Simulation summary

We ran DFT (PBEsol) on NaH6TeO6F (space group R3) (-1.6% [0001] uniaxial strain) and found that its CBM effective mass is 0.72 mₑ.
We ran SevenNet-l3i5 (machine-learned potential) on MgCdTe2 (space group P-4m2) (+2.4% uniaxial deformation along [001], cell otherwise fixed) (remark: without LO-TO splitting) and found that its maximum zone-center phonon frequency (no LO-TO splitting) is 220 cm-1.
We ran r2SCAN+rVV10 on CdSnO2 (space group P4/nmm) (external pressure of 0.5 GPa) and found that its cell volume per atom is 15.7 Å³ per atom.
We ran PBE+D3 on In5P4As (space group I-4) and found that its m_h* (harmonic average over directions) is 0.078 mₑ, its modulus of rigidity (Hill average) is 29.56 GPa, its Hill-averaged Young's modulus is 76.30 GPa, its C11 is 93.52 GPa and its C12 is 40.51 GPa.
When HfTi3O8 (space group C222) ((001)-plane biaxial strain: -2%) is calculated with DFT (PBEsol), the ΔE vs. the undeformed cell is 6.599 meV atom⁻¹ and the mean in-plane stress σ_∥ (positive = tensile) is -4.211 GPa.
When Si2CGe (space group P-4m2) (+2% [110] uniaxial strain) is calculated with GFN1-xTB (tight binding), the computed min. direct gap is 0.843 eV.
When LiVAsO5 (space group Pnma) (+0.75% [100] uniaxial strain) is calculated with SevenNet-0 (machine-learned potential), the cell volume per atom is 12.0 Å³ per atom. In the lab, unstrained LiVAsO5 (Pnma) shows a volume of 11.39 Å³/atom (diffraction).
We ran Stillinger-Weber (force field) on Cd4HgTe5 (space group Imm2) (+1.5% uniaxial deformation along [100], cell otherwise fixed) and found that its ΔE vs. the undeformed cell is 1.633 meV atom⁻¹ and its uniaxial stress σ (positive in tension) is 1.024 GPa.
We ran DFT (r2SCAN) on fct FePt (external pressure of 10 GPa) and found that its D(E) averaged from about 0.2 eV below to about 0.2 eV above E_F is 0.564 states/eV per atom, its mean Fermi velocity ⟨v_F⟩ is 5.840 10⁵ m/s, its DOS spin polarization near E_F is -49.79 % and its largest single-site spin moment (m_max) is 3.161 μB. In experiments on FePt (P4/mmm), the ordered moment is 2.8 μB (for Fe, by neutron diffraction, on a bulk sample).
When Mg3O2Te (space group P-3m1) is calculated with SevenNet-0 (machine-learned potential) (remark: doubtful: it relaxed to a cell whose proportions differ from the given one's by over 8%), the bulk modulus B is 91 GPa.
We ran DFT (PBE) on InGaPAs (space group P3m1) (+2.25% [0001] uniaxial strain) and found that its ΔE vs. the undeformed cell is 4.600 meV atom⁻¹ and its uniaxial stress σ (positive in tension) is 2.573 GPa.
When TaRuIrCo (space group Pmmm) is calculated with DFT (LDA) (remark: doubtful: it includes the strain energy of another functional's geometry), the formation energy is -0.38 eV per atom.
When HfZr3Se8 (space group Cmmm) is calculated with DFT (PBEsol), the formation energy is -1.03 eV per atom.
When wurtzite-derived MgGeN2 ((100)-plane biaxial strain: +3%) is calculated with PET-MAD-S 1.6 (machine-learned potential), the cell volume per atom is 12.2 Å³ per atom.
We ran PET-MAD-S 1.6 (machine-learned potential) on SnCSi6 (space group R3m) and found that its lowest optical phonon frequency at Γ (imaginary shown as negative) is 120.2 cm-1.
When HfSnSi2O8 (space group P2) is calculated with LAK, the computed energy band gap is 4.54 eV.
When CaSnO2 (space group P4mm) is calculated with rev-vdW-DF2, the formation energy is -2.15 eV per atom.
We ran DFT (PBEsol) on AlBNAs (space group Pmm2) and found that its lowest optical phonon frequency at Γ (imaginary shown as negative) is 186.1 cm-1.
We ran MACE-MPA-0 (machine-learned potential) on TiSi2TaC4 (space group P3m1) (+1.5% [0001] uniaxial strain) and found that its cell volume per atom is 12.2 Å³ per atom.
When hcp Cu is calculated with DFT (PBEsol), the D(E) averaged from about 0.2 eV below to about 0.2 eV above E_F is 0.325 states/eV per atom, the mean Fermi velocity ⟨v_F⟩ is 10.01 10⁵ m/s and the total energy with respect to the face-centered cubic phase is 7.89 meV atom⁻¹.
We ran DFT (PBEsol) on MnCoPdNi (space group Pmmm) (under biaxial strain of +1% in the (001) plane, other dimensions fixed) and found that its mean nearest-neighbour distance is 2.577 Å, its minimum first-shell coordination distance d_min of Co is 2.577 Å and its longest Co–neighbour distance in the first coordination sphere is 2.591 Å.
We ran HSE06@PBE on a 2D sheet of WSe2 and found that its ionization potential (IP) is 5.26 eV.
When HfMoS4 (space group P-6m2) is calculated with DFT (LDA) (remark: doubtful), the D(E) averaged from about 0.2 eV below to about 0.2 eV above E_F is 0.150 states/eV per atom.
When SrPbF4 (space group P4/nmm) is calculated with HSE06@PBE, the computed energy band gap is 5.25 eV.
When YMnAs (space group Cmcm) is calculated with DFT (PBE), the computed E_g sampled on the k-grid (possibly larger than the full-zone gap, set to 0 when less than 0.1 eV) is 0.00 eV.
When 14H-SiC (space group P3m1) ((10-10)-plane biaxial strain: +3%) is calculated with revPBE, the computed energy band gap is 1.43 eV. As measured, unstrained SiC (6H, P63mc) has a band gap of 3.0 eV (298 K).
We ran PBE+D3(BJ) on SnMgO2 (space group P4mm) (at 4 GPa) and found that its CBM effective mass is 0.44 mₑ.
When VMnB4 (space group Pmmm) (+1.2% biaxial strain in the (100) plane) is calculated with DFT (PBE), the lattice parameter a is 2.986 Å, the b lattice parameter is 3.041 Å, the cell parameter along the c axis is 5.221 Å, the theoretical density is 5.223 g/cm³, the mean nearest-neighbour distance is 1.916 Å and the minimum first-shell coordination distance d_min of Mn is 2.297 Å.
When SrSn3Te4 (space group Pm-3m) is calculated with DFT (PBE) (remark: doubtful: the gap is so narrow that the bands may be inverted), the CBM effective mass is 0.11 mₑ.
We ran GFN1-xTB (tight binding) on InGa2P3 (space group P3m1) ((11-20)-plane biaxial strain: -1.2%) and found that its cell volume per atom is 23.1 Å³ per atom.
When ZrMnGa2 (space group Cmmm) is calculated with DFT (PBEsol), the net magnetization is 0.63 μB per atom.
When Pb4Sn2Bi2O13 (space group Imm2) is calculated with DFT (PBEsol), the computed energy band gap is 0.94 eV.